{"compound": "Au5Cu", "space_group": "R32", "method": "PBE+D3(BJ)", "remark": "doubtful: it includes the strain energy of another functional's geometry", "ΔE_f [eV per atom]": 0.03}
{"compound": "ordered Cd0.25Zn0.75Se0.5Te0.5", "space_group": "Pm, #6", "system": "+2.4% (001) biaxial strain", "method": "r2SCAN", "mean atomic volume [Å3/atom]": 27.8}
{"compound": "NiAs-type CuSn", "space_group": "P63/mmc, #194", "system": "under an applied pressure of 9 GPa", "method": "PBEsol", "DOS within ~0.2 eV of E_F [states/eV per atom]": 0.302, "average electron speed at the Fermi level [10⁵ m/s]": 11.74, "Drude plasma energy ħω_p averaged over directions [eV]": 8.398, "basal-plane Drude plasma energy ħω_p [eV]": 8.747, "ħω_p,c [eV]": 7.652, "orientationally averaged ρλ figure of merit [10⁻¹⁶ Ω m²]": 8.998}
{"compound": "MoTa2S5Se", "system": "nanosheet", "method": "PBE", "computed smallest direct gap [eV]": 0.231}
{"compound": "Ta6Cr7", "space_group": "R-3m", "system": "on the lattice of W6Cr7", "method": "PBE", "average nearest-neighbor distance [angstrom]": 2.529, "average Ta-site bond length (first coordination sphere) [angstrom]": 2.865}
{"compound": "TaNbC2", "space_group": "P-6", "method": "PET-OMAD-S (machine-learned potential)", "bulk modulus [GPa]": 267}
{"compound": "CaPbTi2O5Te", "space_group": "Amm2", "method": "r2SCAN", "ΔE_f [eV per atom]": -2.52}
{"compound": "dibasic lead sulfate (Pb3SO6)", "space_group": "P21/m, #11", "method": "rev-vdW-DF2", "computed smallest direct gap [eV]": 2.913}
{"compound": "PdPt3Ni4Si8", "space_group": "Pm", "system": "at 10 GPa", "method": "PBEsol", "maximum distance from Si to its first-shell neighbors [angstrom]": 2.778, "(V − V_0)/V_0 [%]": -4.702}
{"compound": "Zn2HfSnN4", "space_group": "Pc", "system": "+1.5% uniaxial strain along [010]", "method": "PET-MAD-S 1.6 (machine-learned potential)", "mean atomic volume [Å3/atom]": 13.5}
{"compound": "MgCaNH", "space_group": "I41md, #109", "system": "+0.75% (100) biaxial strain", "method": "LDA", "mean atomic volume [Å3/atom]": 13.1}
{"compound": "α′-Ag3In", "space_group": "Pm-3m", "system": "+1.6% biaxial strain in the (111) plane", "method": "PBE", "unit cell dimension a [angstrom]": 4.254, "mass per unit volume [g/cm3]": 9.462, "average nearest-neighbor distance [angstrom]": 2.973, "shortest bond length from Ag to its first coordination sphere [angstrom]": 2.973, "maximum distance from Ag to its first-shell neighbors [angstrom]": 3.043, "perpendicular strain ε_⊥ along the (111) normal [%]": -1.956, "experimental value": "unstrained Ag3In (Pm-3m): a = 4.144 Å (diffraction)"}